According to GGA-PBEsol, Li₂RhSb (space group F4̄3m) (remark: without LO-TO splitting) has a top zone-centre optical mode of 398 cm^-1.

At the r²SCAN level, AlNbO₄ (aluminum niobate) (space group I4̄m2) (under biaxial strain of +2% in the (001) plane) (remark: without LO-TO splitting) shows a top zone-centre optical mode of 657 cm^-1.

According to PET-OMAD-S (machine-learned potential), C₂NbTa₂ (space group R3̄m) (lattice fixed to that of NbV₂C₂) (remark: without LO-TO splitting) has a top zone-centre optical mode of 790 cm^-1.

According to GGA-PBEsol, As₆B₇N (space group R3) (remark: without LO-TO splitting) has a top zone-centre optical mode of 811 cm^-1.

At the GGA-PBEsol level, HfMo₂N₂Ti (space group Pm) (remark: without LO-TO splitting) shows a top zone-centre optical mode of 614 cm^-1.

At the rVV10 level, Br₃SnTl (space group R3̄) (remark: without LO-TO splitting) shows a top zone-centre optical mode of 125 cm^-1.

According to GGA-PBEsol, CsRbK2Au2Sb2 (space group Pm) (-1.5% biaxial strain in the (001) plane) (remark: without LO-TO splitting) has a top zone-centre optical mode of 181 cm^-1.

According to r²SCAN, Hf₂S (dihafnium sulfide) (space group P3̄m1) (remark: without LO-TO splitting) has a top zone-centre optical mode of 344 cm^-1.

According to r²SCAN, Al₂O₃ (alumina) (space group Pnma) (remark: without LO-TO splitting) has a top zone-centre optical mode of 952 cm^-1. When Al2O3 (corundum, R-3c) is measured, the highest zone-centre phonon is 751 cm⁻¹ (ceramic, Raman backscattering).

At the vdW-DF2 level, Li2Bi2O2SSe (space group P4mm) (remark: without LO-TO splitting) shows a top zone-centre optical mode of 442 cm^-1.

At the HSE level, Al₃Ca₂ (space group Immm) (remark: without LO-TO splitting) shows a top zone-centre optical mode of 352 cm^-1.

According to MACE-MPA-0 (machine-learned potential), LuNa₂S₃ScSe (space group Pm) (remark: without LO-TO splitting) has a top zone-centre optical mode of 279 cm^-1.

According to PET-OMat-S+D3(BJ) (machine-learned potential), AlAsIn₃P₃ (space group Cm) (lattice fixed to that of In₃AlP₃Sb) (remark: without LO-TO splitting) has a top zone-centre optical mode of 387 cm^-1.

According to HSE, Ge₄MoV (space group C2/m) (remark: without LO-TO splitting) has a top zone-centre optical mode of 294 cm^-1.

According to rVV10, MgPdTe (space group F4̄3m) (remark: without LO-TO splitting) has a top zone-centre optical mode of 176 cm^-1.

According to GGA-PBEsol, Cl₅ORb₂W (space group I4mm) ([001] axis strained uniaxially by -0.75%) (remark: without LO-TO splitting) has a top zone-centre optical mode of 950 cm^-1.

At the GGA-PBEsol level, Cu₃Rh₂ (space group R3̄m) (under biaxial strain of +0.5% in the (0001) plane) (remark: without LO-TO splitting) shows a top zone-centre optical mode of 259 cm^-1.

According to HISS, HfPt (space group P4/nmm) (remark: without LO-TO splitting) has a top zone-centre optical mode of 151 cm^-1.

At the MACE-MPA-0 (machine-learned potential) level, ordered V₃W₀.₅Mo₀.₅ (space group Amm2) (remark: without LO-TO splitting) shows a top zone-centre optical mode of 284 cm^-1.

According to GGA-PBEsol, Al₉CaY₂ (space group R3̄m) (remark: without LO-TO splitting) has a top zone-centre optical mode of 383 cm^-1.

According to PET-OMat-S (machine-learned potential), Pt9Al2Sn (space group P-3m1) (remark: without LO-TO splitting) has a top zone-centre optical mode of 224 cm^-1.

According to CHGNet 0.3.0 (machine-learned potential), F₆LiRu (space group P312) (remark: without LO-TO splitting) has a top zone-centre optical mode of 600 cm^-1.

At the GGA-PBEsol level, MoTaW₄ (space group Cmm2) (remark: without LO-TO splitting) shows a top zone-centre optical mode of 234 cm^-1.

According to HSE, GeZn₅ (space group C2/m) (remark: without LO-TO splitting) has a top zone-centre optical mode of 196 cm^-1.

At the WC level, ScTe (space group P63/mmc) (remark: without LO-TO splitting) shows a top zone-centre optical mode of 231 cm^-1.

According to r²SCAN, fluorite-type platinum dialuminide (remark: without LO-TO splitting) has a top zone-centre optical mode of 298 cm^-1.

According to GFN1-xTB (tight binding), ordered Sn₀.₁₂₅Ge₀.₂₅Si₀.₆₂₅ (space group Pmm2) (under biaxial strain of -2.4% in the (100) plane) (remark: without LO-TO splitting) has a top zone-centre optical mode of 493 cm^-1.

According to MACE-MPA-0 (machine-learned potential), D022 niobium trialuminide (space group I4/mmm) (under biaxial strain of -2.4% in the (110) plane) (remark: without LO-TO splitting) has a top zone-centre optical mode of 419 cm^-1.

At the MACE-MPA-0 (machine-learned potential) level, InNb₃Zn₂ (space group P4/mmm) (remark: without LO-TO splitting) shows a top zone-centre optical mode of 214 cm^-1.

According to r²SCAN+D3(BJ), F₂O₆P₂Te (space group P3̄) (under biaxial strain of -0.5% in the (0001) plane) (remark: without LO-TO splitting) has a top zone-centre optical mode of 1070 cm^-1.

According to GGA-PBEsol, AgAuGa₄In₂La₂ (space group C2) (under biaxial strain of -1.6% in the (001) plane) (remark: without LO-TO splitting) has a top zone-centre optical mode of 242 cm^-1.

According to GGA-PBEsol, As₂Ga₅In₃N₆ (space group P3m1) (remark: without LO-TO splitting) has a top zone-centre optical mode of 735 cm^-1.